Crystal  Space group  System  Theory  Remark  Result  measured
CdZnSSe (11$\bar{2}$0)  P3m1, No. 156  4.0 Å thick layer  GGA-PBEsol  -  calculated minimum vertical band gap 2.533 eV  Cd0.5Zn0.5S0.5Se0.5 (wurtzite, P63mc): band gap 2.43 eV (film, 300 K, optical transmission)
Al$_2$NP (11$\bar{2}$0)  P3m1, No. 156  8.7 Å thick layer  PET-OMat-S (machine-learned potential)  -  E$_{surf}$ 0.32 J/m2  -
lithium gallium disulfide  P$\bar{3}$m1, No. 164  -  PW91  -  hole eff. mass (directional harmonic avg.) 0.537 mₑ  -
AgVOSe  Pmm2, No. 25  -  GGA-PBEsol  -  formation enthalpy -0.78 eV per atom  -
ordered Mg$_{0.5}$Zn$_{0.5}$Se (110)  P4/mmm, No. 123  10.9 Å thick layer  r²SCAN  doubtful: it includes the strain energy of another functional's geometry  E$_{surf}$ 0.32 J/m2  -
SnGe$_2$SiO$_8$  P2, No. 3  -  GGA-PBE  doubtful  hole eff. mass (directional harmonic avg.) 2.124 mₑ  -
ZrTiN2  R-3m  (10-10) surface, 5.4 Å film  GGA-PBE  -  electron work function 3.80 eV  -
antimony monophosphide  Aem2, No. 39  two-dimensional crystal, layer count 2  PBE+D3(BJ)  -  average nearest-neighbour interatomic distance 2.462 Å; geometric thickness (center to center of the outermost atoms) 7.751 Å; mean layer spacing 5.276 Å  -
In  -  (100) film, about 8 Å thick, with Al for the outermost In  DFT-LDA  doubtful  electronic DOS in a window of about ±0.2 eV centered on the Fermi energy 0.482 states/eV per atom  -
FeSeS (100)  Pmn2$_1$, No. 31  3.5 Å thick layer  GGA-PBEsol  doubtful  average nearest-neighbour interatomic distance 2.113 Å; film thickness (nucleus to nucleus) 2.490 Å; closest atom–atom distance 2.065 Å  -
AsPNb2O8  Pc  -  GGA-PBE  doubtful: it includes the strain energy of another functional's geometry  mixing energy relative to AsNbO$_4$ and PNbO$_4$ in the Pna21 structure -4.409 meV per atom  -
Ca$_2$Sb  I4/mmm, No. 139  -  GGA-PBEsol  -  formation enthalpy -0.91 eV per atom  -
AlBN2  P3m1  (11-20) surface, 8.6 Å film  r²SCAN  doubtful: it includes the strain energy of another functional's geometry  E$_{surf}$ 1.10 J/m2  -
Ti$_2$TaNbV$_2$N$_6$  C2, No. 5  -  rSCAN  -  electronic DOS in a window of about ±0.4 eV centered on the Fermi energy 0.533 states/eV per atom  -
Ga$_2$Se$_2$S  P1, No. 1  point defect V$_\text{S}^{0}$ (site 2 of 2), 30-atom supercell, referenced to the pure elements  optB86b-vdW  doubtful: it includes the strain energy of another functional's geometry  defect formation enthalpy ΔH$_f$ 2.98 eV  -
Ta3Fe  Fm-3m  -  PET-OMat-S (machine-learned potential)  -  G$_H$ 61.85 GPa; modulus of elasticity (Hill average) 168.0 GPa; mixing energy relative to Ta and Fe in the Im$\bar{3}$m structure 21.86 meV per atom; Poisson's ratio (Voigt–Reuss–Hill average) 0.358; polycrystalline longitudinal sound velocity 4.262 km/s; S-wave velocity of the polycrystalline material 2.006 km/s  -